Computed values

WTaO$_5$ (space group C2/c, no. 15) was studied in r²SCAN+rVV10, where its V/N equals 12.0 Å³ per atom.
PtHfTe4 (space group Pmn21) was studied in r²SCAN+D4, where its V/N equals 29.8 Å³ per atom.
Within r2SCAN meta-GGA, TcV$_3$B$_4$ (space group Imm2, no. 44) is found to have a V/N of 9.1 Å³ per atom.
SrO$_2$ (space group Pnma, no. 62) was studied in r²SCAN+rVV10, where its V/N equals 14.8 Å³ per atom. Measurements on SrO2 (I4/mmm) find a volume of 13.76 Å³/atom (diffraction).
Within rev-vdW-DF2, Lu$_2$Se$_2$S (space group Fddd, no. 70) is found to have a V/N of 25.6 Å³ per atom.
Within r2SCAN meta-GGA, ScWN3 (space group R3c) is found to have a V/N of 11.6 Å³ per atom.
Hf2Si (space group I4/mcm) was studied in r²SCAN+rVV10, where its V/N equals 18.4 Å³ per atom.
SnCaSe$_2$ (space group R$\bar{3}$m, no. 166) was studied in r2SCAN meta-GGA, where its V/N equals 27.1 Å³ per atom.
Within r2SCAN meta-GGA, Pt$_{15}$SiB$_{16}$ (space group Cm, no. 8) is found to have a V/N of 11.6 Å³ per atom.
fluorite-type SrCl2 (space group Fm-3m) was studied in r2SCAN meta-GGA, where its V/N equals 28.5 Å³ per atom. In the lab, SrCl2 (Fm-3m) shows a volume of 28.23 Å³/atom (diffraction).
Within r²SCAN+rVV10, CaPdF4 (space group I4/mcm) is found to have a V/N of 13.2 Å³ per atom.
Ga$_4$HgSb$_4$Te (space group I$\bar{4}$, no. 82) was studied in r²SCAN+rVV10, where its V/N equals 29.7 Å³ per atom.